W in Im-3m was studied in r2SCAN, where its volume per atom equals 15.7 Å3/atom. Measurements on it find a volume of 15.85 Å³/atom (diffraction).